PBEsol predicts that Nb2O5 in I4/mmm has a calculated band gap of 0.99 eV. Measurements on Nb2O5 (U3O8 type) find a band gap of 3.3 eV.
r2SCAN+D3(BJ) gives LuOBiS<sub>2</sub> in P4/nmm a volume of 20.7 Å³/atom.
PBEsol predicts that GaScO3 in Cm (+3.6% shear strain between [001] and [010]) has a mean distance to the nearest neighbour of 1.937 Å, a shortest distance from O to its first shell of neighbours of 1.860 Å and a longest distance from O to its first shell of neighbours of 2.162 Å.
HSE06@PBE predicts that SiO2 in Ima2 (+1.5% biaxial strain in the (100) plane) has a calculated band gap of 7.42 eV. Experiment gives unstrained SiO2 (phase not stated) a band gap of 9.0 eV (300 K).
LDA gives TiBNP in P-6m2 an energy of formation of -0.71 eV/atom.
PBEsol gives PdS<sub>2</sub> (palladium sulfide) in Pa-3 (on the lattice of PdSe2) a density of states within about 0.4 eV of the Fermi level of 0.608 states/eV per atom, an elastic constant C11 of -0.80 GPa, an elastic constant C12 of 66.99 GPa and an elastic constant C44 of 29.40 GPa.
LDA predicts that HfSn<sub>2</sub>GeO<sub>8</sub> in Cmm2 (-1.5% uniaxial strain along [100]) has a lattice constant a of 6.479 Å, a lattice constant b of 6.601 Å, a lattice constant c of 6.275 Å, a density of 7.629 g/cm³, a mean distance to the nearest neighbour of 1.946 Å and a shortest distance from Ge to its first shell of neighbours of 1.873 Å.
PBE predicts that Li<sub>4</sub>PbSe<sub>2</sub>I<sub>2</sub> in P4/mmm (+2.4% uniaxial strain along [100]) has a lattice constant c of 11.41 Å, a density of 4.178 g/cm³, a mean distance to the nearest neighbour of 2.706 Å, a shortest distance from I to its first shell of neighbours of 3.059 Å, a longest distance from I to its first shell of neighbours of 3.357 Å and a mean transverse strain of -0.736 %.
EAM (force field) predicts that WCu intermetallic in R-3m (-2.25% biaxial strain in the (0001) plane) has a volume of 14.7 Å³/atom.
PBEsol predicts that WRuIr<sub>2</sub> intermetallic in Pmm2 (-1% uniaxial strain along [001]) has a volume of 14.1 Å³/atom.
r2SCAN predicts that ordered Hf<sub>0.25</sub>Ti<sub>0.75</sub>O<sub>2</sub> in Immm has an energy of formation of -3.41 eV/atom.
PET-OMAD-S (machine-learned potential) predicts that HfWC<sub>2</sub> (hafnium tungsten carbide) in P4/mmm has a volume of 11.1 Å³/atom.
r2SCAN predicts that Li2TaNbO6 in C2 (-2.25% biaxial strain in the (001) plane, other dimensions held) has an energy relative to the unstrained cell of 11.72 meV/atom and a mean in-plane stress, positive in tension of -7.255 GPa.
LDA gives Li<sub>2</sub>IrOsO<sub>6</sub> (lithium iridium osmium oxide) in R-3 (-3% biaxial strain in the (0001) plane) a density of states within about 0.2 eV of the Fermi level of 0.432 states/eV per atom.
PBE gives Ti3MoCo2 in Fmm2 a longest distance from Mo to its first shell of neighbours of 3.204 Å.
PBEsol predicts that CoAgSi<sub>2</sub> (cobalt silver silicide) in Pmc2<sub>1</sub> (-3% biaxial strain in the (100) plane, other dimensions held) has a calculated band gap of 0.00 eV.
r2SCAN+rVV10 predicts that Bi<sub>5</sub>AsSe<sub>3</sub>Te<sub>3</sub> in P3m1 has a lowest optical phonon at the zone centre (negative if imaginary) of 16.04 cm⁻¹.
GFN1-xTB (tight binding) predicts that WS<sub>2</sub> (tungsten sulfide) in P6<sub>3</sub>/mmc (-1% biaxial strain in the (0001) plane) has a volume of 16.8 Å³/atom. When unstrained WS2 (P63/mmc) is measured, the volume is 17.68 Å³/atom (diffraction).
r2SCAN+rVV10 predicts that Hf<sub>2</sub>PtSe<sub>4</sub>Te<sub>2</sub> in P3m1 (remark: doubtful: it includes the strain energy of another functional's geometry) has an energy of formation of -0.97 eV/atom.
PBEsol gives ordered Sn<sub>0.5</sub>Ge<sub>0.5</sub>TiO<sub>4</sub> in P3 (remark: doubtful) a mean electron mass of 1.95 m_e.
WC predicts that ordered Hf<sub>0.5</sub>Zr<sub>0.5</sub>GeO<sub>4</sub> in Cm has a calculated band gap of 3.86 eV.
r2SCAN gives O3-KCrS<sub>2</sub> (spins alternating (10-10) planes) a largest spin moment on one atom of 2.986 μB and an energy relative to the ferromagnetic start of 43.96 meV per Cr atom. As measured, KCrS2 (R-3m) has an ordered moment of 3.04 μB (for Cr, powder neutron diffraction).
PBE predicts that SnWO5 in Pm (-3.6% uniaxial strain along [001], other dimensions held) (remark: doubtful) has a hole mass (harmonic mean over directions) of 2.215 m_e and an energy relative to the unstrained cell of 10.50 meV/atom.
r2SCAN predicts that a freestanding sheet of GeS<sub>2</sub> (+1.5% uniaxial strain in its plane, at right angles to a shortest lattice vector) has an energy relative to the unstrained cell of 2.318 meV/atom and a uniaxial stress, positive in tension of 1.260 N/m.
r2SCAN predicts that α-Ti in P63/mmc has an elastic constant C13 of 76.50 GPa, an elastic constant C33 of 197.9 GPa, an elastic constant C44 of 51.02 GPa, a Poisson's ratio (Hill average) of 0.308, a longitudinal speed of sound in a polycrystal of 6.374 km/s and a transverse speed of sound in a polycrystal of 3.356 km/s. In experiments on it, the C13 is 69.4 GPa (single crystal), the C33 is 180.7 GPa (single crystal), the C44 is 46.5 GPa (experimental value quoted from Landolt-Börnstein), the Poisson's ratio is 0.32 (commercially pure), the longitudinal speed of sound is 6100 m/s (typical value) and the transverse speed of sound is 3.12 km/s (commercially pure).
MACE-MPA-0 (machine-learned potential) predicts that ordered SnHf<sub>0.5</sub>Zr<sub>0.5</sub>O<sub>3</sub> in P4/mmm has a volume of 14.5 Å³/atom.
r2SCAN predicts that Sn2Si5Ge in P3m1 (-1% uniaxial strain along [11-20]) has a lattice constant a of 4.055 Å, a lattice constant c of 13.40 Å, a density of 3.946 g/cm³, a mean distance to the nearest neighbour of 2.446 Å, a shortest distance from Si to its first shell of neighbours of 2.381 Å and a longest distance from Si to its first shell of neighbours of 2.599 Å.
r2SCAN+rVV10 predicts that Pb<sub>2</sub>BiTaO<sub>6</sub> (lead bismuth tantalum oxide) in Pmm2 (remark: doubtful: it includes the strain energy of another functional's geometry) has an energy of formation of -1.93 eV/atom.
PBE predicts that Ag<sub>2</sub>InSbO<sub>5</sub> in P4mm has a volume of 15.0 Å³/atom.
MACE-MPA-0 (machine-learned potential) predicts that Ag<sub>2</sub>Bi intermetallic in P6/mmm has an energy of formation of 0.10 eV/atom.
SevenNet-l3i5 (machine-learned potential) gives RuCoNiSi<sub>6</sub> (ruthenium cobalt nickel silicide) in P3m1 (+1% uniaxial strain along [1-100]) an energy relative to the unstrained cell of 0.157 meV/atom and a uniaxial stress, positive in tension of 0.358 GPa.
PBE+D2 predicts that Al<sub>3</sub>PAsSb in P3m1 (at 8 GPa) (remark: doubtful: the gap is so narrow that the bands may be inverted) has a hole mass (harmonic mean over directions) of 0.263 m_e.